Computed values

We ran PET-OMat-S (machine-learned potential) on magnesium copper phosphide (MgCuP) (P6$_3$/mmc, hexagonal) and found that its ΔH$_f$ is -0.40 eV per atom. We ran DFT (PBEsol) on hafnium titanium zirconium nitride (Hf$_2$TiZrN$_4$) (I$\bar{4}$m2, tetragonal) and found that its calculated density is 10.35 g cm⁻³, its average nearest-neighbor distance is 2.213 Å, its cell parameter a is 4.460 Å, its c lattice constant is 8.902 Å and its average Zr-site bond length (6 nearest neighbors) is 2.237 Å. We ran AM05 on face-centered cubic barium and found that its electronic density of states near the Fermi level (within about 0.4 eV) is 1.250 states/eV per atom. We ran PET-OMAD-S (machine-learned potential) on vanadium ruthenium silicide (VRuSi) (F$\bar{4}$3m, cubic) and found that its polycrystalline longitudinal sound velocity is 6.187 km/s, its transverse acoustic velocity v$_T$ in polycrystalline form is 2.428 km/s and its Debye temperature from elastic wave velocities is 331.9 K. When In$_3$BN$_4$ (P$\bar{4}$3m, cubic) is calculated with DFT (PBEsol), the bulk elastic modulus is 172 GPa. Experiment gives Si3N4 (P63/m) a volume of 10.39 Å³/atom (200 K, diffraction). We ran PET-OMat-S (machine-learned potential) on beta-silicon nitride (relaxed from P63) and found that its average volume per atom is 10.6 Å3/atom. In the lab, GaAs (F-43m) at ambient pressure shows a density of 5.34 g/cm³ (single crystal). In the lab, GaAs (zincblende, F-43m) at ambient pressure shows a = 5.654 Å. We ran DFT (PBEsol) on zinc blende gallium arsenide (at 6 GPa) and found that its cell parameter a is 5.526 Å, its calculated density is 5.694 g cm⁻³, its average nearest-neighbor distance is 2.393 Å, its shortest Ga–neighbor distance in the first coordination shell is 2.393 Å, its first-shell Ga bond distance (max.) is 2.393 Å and its volume change is -7.152 %. We ran PBE0 on antifluorite lithium selenide (+2% (111) biaxial strain, out-of-plane dimension fixed) and found that its calculated smallest valence-to-conduction band gap at the same k-point is 4.893 eV. When titanium cadmium carbide (Ti$_3$CdC) (Pm$\bar{3}$m, cubic) is calculated with DFT (PBE), the ΔH$_f$ is -0.48 eV per atom. Experiment gives unstrained SrCl2 (Fm-3m) a band gap of 7.5 eV. When cubic strontium chloride (+1% isotropic strain within the (110) plane) is calculated with GW (G₀W₀@PBE), the calculated smallest valence-to-conduction band gap at the same k-point is 8.041 eV. When KZnAs (P63/mmc) is measured, a = 4.23, c = 10.234 Å (diffraction). When potassium zinc arsenide (KZnAs) (P6$_3$/mmc, hexagonal) is calculated with DFT (PBEsol), the cell parameter a is 4.197 Å, the c lattice constant is 10.16 Å, the calculated density is 3.844 g cm⁻³, the average nearest-neighbor distance is 2.786 Å, the shortest As–neighbor distance in the first coordination shell is 2.423 Å and the first-shell As bond distance (max.) is 2.423 Å. We ran DFT (PBE) on W$_2$BSi (P$\bar{6}$m2, hexagonal) and found that its average volume per atom is 13.1 Å3/atom. When CsCl-type WTa is calculated with PET-OMAD-S (machine-learned potential), the Voigt–Reuss–Hill shear modulus is 59.06 GPa, the VRH-averaged elastic modulus E is 163.3 GPa, the max. Γ phonon freq. (computed cell) is 200.4 cm^-1, the mixing enthalpy (reference states: W and Ta, both in space group Im$\bar{3}$m) is -74.39 meV/atom, the isotropic Poisson ratio (VRH) is 0.383 and the polycrystalline longitudinal sound velocity is 4.120 km/s. When barium magnesium tungsten selenide (Ba$_2$MgWSe$_6$) (Fm$\bar{3}$m, cubic) is calculated with PET-MAD-S 1.6 (machine-learned potential), the average volume per atom is 26.5 Å3/atom. When ordered Sc$_{0.5}$In$_{0.5}$N (R3m, rhombohedral) (+1.5% [11$\bar{2}$0] uniaxial strain) is calculated with DFT (PBEsol), the polycrystalline longitudinal sound velocity is 6.168 km/s, the transverse acoustic velocity v$_T$ in polycrystalline form is 2.955 km/s and the Debye temperature from elastic wave velocities is 402.8 K. Measurements on TiO2 (I41/amd) at ambient pressure find a volume of 11.36 Å³/atom (diffraction). When anatase TiO2 (I41/amd) (at 2.5 GPa) is calculated with DFT-LDA, the average volume per atom is 10.9 Å3/atom. Experimentally, unstrained PtS (P42/mmc) has a band gap of 0.64 eV (thermal gap). We ran DFT-LDA on platinum(II) sulfide (PtS) (P4$_2$/mmc, tetragonal) (-0.75% [001] uniaxial strain) and found that its calculated VBM–CBM gap is 0.54 eV. As measured, unstrained CdTe (F-43m) has a longitudinal speed of sound of 3.08 km/s and a Debye temperature of 160 K (calorimetric, limit T to 0 K). As measured, unstrained CdTe (zincblende, F-43m) has a transverse speed of sound of 1.7 km/s (300 K). We ran DFT (PBEsol) on zinc blende cadmium telluride (+1.6% [110] uniaxial strain) and found that its polycrystalline longitudinal sound velocity is 3.196 km/s, its transverse acoustic velocity v$_T$ in polycrystalline form is 1.560 km/s and its Debye temperature from elastic wave velocities is 160.4 K. When gallium aluminum oxide (GaAlO$_3$) (R3m, rhombohedral) (+1% isotropic strain within the (0001) plane) is calculated with rev-vdW-DF2, the cell parameter a is 3.059 Å, the calculated density is 4.725 g cm⁻³, the average nearest-neighbor distance is 1.871 Å, the shortest Al–neighbor distance in the first coordination shell is 1.921 Å and the first-shell Al bond distance (max.) is 2.087 Å. Experimentally, unstrained AgCd (Pm-3m) has a volume of 18.46 Å³/atom (diffraction). We ran DFT (PBEsol) on AgCd intermetallic (Pm$\bar{3}$m, cubic) (-2.4% [111] uniaxial strain) and found that its average volume per atom is 17.9 Å3/atom. In experiments on In0.5Al0.5N (alloy, wurtzite, P63mc), the optical gap is 2.56 eV (film, sputtered on sapphire, degenerate n-type 10^20-10^21 cm-3, Burstein-Moss shifted). When ordered In$_{0.5}$Al$_{0.5}$N (P3m1, trigonal) is calculated with GW (G₀W₀@PBEsol), the calculated VBM–CBM gap is 1.95 eV. We ran DFT (PBEsol) on strontium cadmium arsenide (SrCd$_2$As$_2$) (C2/m, monoclinic) and found that its Voigt–Reuss–Hill shear modulus is 30.04 GPa, its VRH-averaged elastic modulus E is 75.84 GPa, its max. Γ phonon freq. (computed cell) is 182.3 cm^-1, its isotropic Poisson ratio (VRH) is 0.262, its polycrystalline longitudinal sound velocity is 3.903 km/s and its transverse acoustic velocity v$_T$ in polycrystalline form is 2.216 km/s. We ran DFT (PBEsol) on CuAu-ordered Ga$_{0.5}$Al$_{0.5}$As (+1.6% axial strain along [001] at fixed cross-section) and found that its calculated smallest valence-to-conduction band gap at the same k-point is 0.890 eV. When lithium calcium silicate (Li$_2$CaSiO$_4$) (I$\bar{4}$2m, tetragonal) is calculated with DFT (PBEsol), the elastic stiffness c33 is 100.1 GPa, the elastic stiffness c44 is 67.38 GPa, the isotropic Poisson ratio (VRH) is 0.261, the polycrystalline longitudinal sound velocity is 7.620 km/s, the transverse acoustic velocity v$_T$ in polycrystalline form is 4.332 km/s and the Debye temperature from elastic wave velocities is 661.7 K.